Simulation summary

Pb5Si8C (space group R3m) | SevenNet-0 (machine-learned potential) | formation energy 0.42 eV per atom
monoclinic Ni2PtCoSi4 (space group Pm, No. 6) | r2SCAN | formation energy -0.53 eV per atom
trigonal Al4Au3Co (space group P-3m1, No. 164) | OFR2 (remark: doubtful: it includes the strain energy of another functional's geometry) | formation energy -0.30 eV per atom
75R-SiC | MS-B86bl | formation energy -0.28 eV per atom [measured: SiC (3C, F-43m): formation enthalpy -62.7 kJ/mol, or -0.325 eV/atom (298 K)]
Zn8SSe7 (space group P3m1) | PBEsol | formation energy -0.67 eV per atom
tetragonal LiBaSeF (space group P4/nmm, No. 129) | PBEsol | formation energy -2.50 eV per atom
orthorhombic AlGa3Nb4 (space group Pmm2, No. 25) | PET-OMat-S (machine-learned potential) | formation energy -0.31 eV per atom
monoclinic AuV (space group P2_1/m, No. 11) | MS2 (remark: doubtful: it includes the strain energy of another functional's geometry) | formation energy -0.04 eV per atom
trigonal Re2Mo2S3Te5 (space group P3m1, No. 156) | PET-OMat-S (machine-learned potential) (remark: doubtful: it includes the strain energy of another functional's geometry) | formation energy -0.19 eV per atom
orthorhombic Ga3InAs2P2 (space group Pmm2, No. 25) | HSE06 (remark: doubtful: it includes the strain energy of another functional's geometry) | formation energy -0.43 eV per atom
Zr2WTe6 (space group C2/m) | mBEEF (remark: doubtful: it includes the strain energy of another functional's geometry) | formation energy -0.52 eV per atom
triclinic AlPS2Se2 (space group P1, No. 1) | r2SCAN | formation energy -0.59 eV per atom
triclinic C7H9NO2S (space group P1, No. 1) | r2SCAN+rVV10 (remark: doubtful: it includes the strain energy of another functional's geometry) | formation energy -0.29 eV per atom
tetragonal Hf2Si (space group I4/mcm, No. 140) | BEEF-vdW | formation energy -0.74 eV per atom [measured: formation enthalpy -190 kJ/mol, or -0.65 eV/atom (298 K)]
monoclinic Ga5Fe4Si3 (space group C2, No. 5) | MACE-MPA-0 (machine-learned potential) | formation energy -0.08 eV per atom
tetragonal In2LiAsS2 (space group I-4m2, No. 119) | LDA | formation energy -0.73 eV per atom
orthorhombic Al2FeSc (space group Cmcm, No. 63), in the ferromagnetic phase | optPBE-vdW (remark: doubtful: it includes the strain energy of another functional's geometry) | formation energy -0.40 eV per atom
tetragonal NiFeZr6 (space group I4/mmm, No. 139) | PBEsol | formation energy -0.15 eV per atom
tetragonal CuBaO2 (space group P4/nmm, No. 129) | LDA (remark: doubtful: it includes the strain energy of another functional's geometry) | formation energy -1.83 eV per atom
monoclinic In3Al5Cu4Ru2 (space group C2, No. 5) | r2SCAN (remark: doubtful: it includes the strain energy of another functional's geometry) | formation energy -0.19 eV per atom
rhombohedral BiTlNaCs (space group R3m, No. 160) | LDA | formation energy -0.36 eV per atom
PdCo2Si4 (space group R-3m) | RPA@r2SCAN | formation energy -0.27 eV per atom
triclinic GaAgSO (space group P1, No. 1), P1 ordering, 55% unlike pairs | r2SCAN (remark: doubtful: a label or description may not fit the structure that was computed) | formation energy -0.97 eV per atom
CdSn2O2Cl2 (space group C2/m) | LDA | formation energy -1.55 eV per atom
hexagonal CaAs (space group P-62m, No. 189) | r2SCAN+D3(BJ) (remark: doubtful: it includes the strain energy of another functional's geometry) | formation energy -1.30 eV per atom
tetragonal Cu4Ti3 (space group I4/mmm, No. 139) | PBEsol | formation energy -0.15 eV per atom [measured: formation enthalpy -68 kJ/mol (calorimetry)]
CsRb3P2I10 (space group Pmm2) | PBEsol | formation energy -0.98 eV per atom
Pb3SrTa2O9 (space group P-3m1) | TPSS (remark: doubtful: it includes the strain energy of another functional's geometry) | formation energy -2.21 eV per atom
Y3FeGa5 (space group P-62m) | LDA (remark: doubtful) | formation energy -0.63 eV per atom
tetragonal PtV7 (space group I4/mmm, No. 139) | r2SCAN | formation energy -0.27 eV per atom
tetragonal CdAuAgSiS4 (space group I-4, No. 82) | GAM | formation energy -0.33 eV per atom
rhombohedral PbIn2CaCl6 (space group R3, No. 146) | AM05 | formation energy -1.45 eV per atom